Calculated properties

Task: estimate the r2SCAN result for rhombohedral ordered In0.8Ga0.2Sb (No. 166) (P = 1 GPa).
Answer: volume 27 Å³ per atom

Q: What does PET-OMat-S (machine-learned potential) give for tetragonal ordered BaPt2In1.5Ga0.5 (No. 115)?
A: The volume is 25 Å³ per atom.

Q: What does PBEsol give for rhombohedral Co2Ag2Cu3 (No. 160)?
A: The volume is 13 Å³ per atom.

Q: What does r2SCAN give for hexagonal Nb2NiAl3 (No. 194)?
A: The volume is 15 Å³ per atom.

Q: What does r2SCAN give for monoclinic SrLaAgZn (No. 6)?
A: The volume is 30 Å³ per atom.

Q: What does EAM (force field) give for monoclinic Ti2W5 (No. 12)?
A: The volume is 16 Å³ per atom.

Q: What does PET-OMat-S (machine-learned potential) give for MoPd3Si5 (P3m1)?
A: The volume is 16 Å³ per atom.

Q: What does PBEsol give for monoclinic FePt3Ni8 (No. 10)?
A: The volume is 12 Å³ per atom.

Task: estimate the r2SCAN result for cubic ordered RbMg0.5Cd0.5F3 (No. 225).
Answer: volume 15 Å³ per atom

Q: What does PBEsol give for Ca3Mn2N4 (C2/m) (spins ferromagnetic)?
A: The volume is 13 Å³ per atom.

Q: What does PET-OMat-S (machine-learned potential) give for orthorhombic Y2HfO5 (No. 63)?
A: The volume is 16 Å³ per atom.

As measured, V3Pb (Pm-3n) has a volume of 15.04 Å³/atom (diffraction).
Q: What does PET-OMAD-S (machine-learned potential) give for orthorhombic V3Pb (No. 63)?
A: The volume is 16 Å³ per atom.